Computed values

* hexagonal TeZn [P6_3mc, #186]: PBE volume 29.3 Å³ per atom [measured: volume 27.59 Å³/atom (diffraction)]
* 2H-GaSb: SevenNet-l3i5 (machine-learned potential) volume 29.8 Å³ per atom